| crystal | symmetry | system | functional | remark | static dielectric constant | lab value |
|---|---|---|---|---|---|---|
| Cu4ZrS4 | I-42m | +0.8% biaxial strain parallel to (110) | GGA-PBEsol | - | 10 | - |
| Ca4N2HI | R-3m | - | GGA-PBEsol | - | 16 | - |
| FrCsAt2 | P4/mmm | - | GGA-PBEsol | - | 8 | - |
| orthorhombic CaZrO3 | Pnma | - | GGA-PBEsol | - | 40 | static permittivity 28 (perovskite, ceramic) |
| ScNbO4 | I41/a | - | GGA-PBEsol | - | 39 | - |
| ordered NaBeSb0.5As0.5 | P-3m1 | m/n superlattice, m = 2, n = 2 | r2SCAN+D3(BJ) | - | 12 | - |
| CuAlC4N4 | P-43m | - | GGA-PBEsol | - | 3 | - |
| MgAg2GeS4 | I-42m | - | GGA-PBEsol | doubtful | 9 | - |
| BeZn2CdSeTe3 | Pm | - | r²SCAN | - | 10 | - |
| Rb2LiInF6 | Fm-3m | - | GGA-PBEsol | - | 9 | - |
| B2PAs | I-42d | -4.5% uniaxial strain along [110] | r²SCAN | doubtful | 9 | - |
| Lu2BiAsO8 | C2 | ε_biax = +2.4% in the (001) plane, all other strains zero | GGA-PBEsol | doubtful | 21 | - |
| YO2 | C2/m | - | r²SCAN | - | 12 | - |
| ordered Ga0.25Al0.75As | Pmm2 | - | GGA-PBEsol | - | 12 | - |
| Cs2PbF6 | P-3m1 | pressure: 3 GPa | r²SCAN | - | 6 | - |
| LaAlO3 | Imma | - | r²SCAN | - | 27 | LaAlO3 (phase not stated): static permittivity 23.4 (substrate, microwave) |
| CaBi2O4 | C2/m | - | r²SCAN | - | 26 | - |
| MgSc2GeO6 | R-3 | - | GGA-PBEsol | - | 15 | - |
| ordered In0.2Al0.8P0.6As0.4 | R3m | pressure: 4.5 GPa | GGA-PBEsol | - | 11 | - |
| Rb2HfBr6 | I4/m | - | GGA-PBEsol | - | 9 | - |
| alpha-B | R-3m | +2.25% uniaxial strain along [11-20] | r²SCAN | - | 9 | unstrained B (phase not stated): static permittivity 12 (at radio frequencies, approximate) |
| YNbO4 | P2/c | - | GGA-PBEsol | - | 17 | - |
| chalcopyrite AgGaS2 | I-42d | - | r2SCAN+D4 | - | 9 | static permittivity 8.41 (average over crystal directions) |
| Cs3AuBr2 | Immm | - | r²SCAN | - | 5 | - |
| BeZn3Te4 | I-42m | -1% biaxial strain parallel to (001) | r²SCAN | - | 10 | - |
| YSbO4 | Cmmm | - | GGA-PBEsol | doubtful | 14 | - |
| YTlSe2 | P63/mmc | -2% biaxial strain parallel to (0001) | r²SCAN | - | 21 | - |
| MgCd2PClI2 | Pm | - | GGA-PBEsol | - | 8 | - |
| LiTaSe2 | P-6m2 | - | GGA-PBEsol | - | 19 | - |
| YScIn2N4 | C2/m | +1.2% biaxial strain parallel to (001) | r²SCAN | - | 55 | - |
| HfTi2SiC4 | P3m1 | - | GGA-PBEsol | doubtful | 27 | - |
| Hf2ZrSeS5 | Cm | - | r²SCAN | - | 32 | - |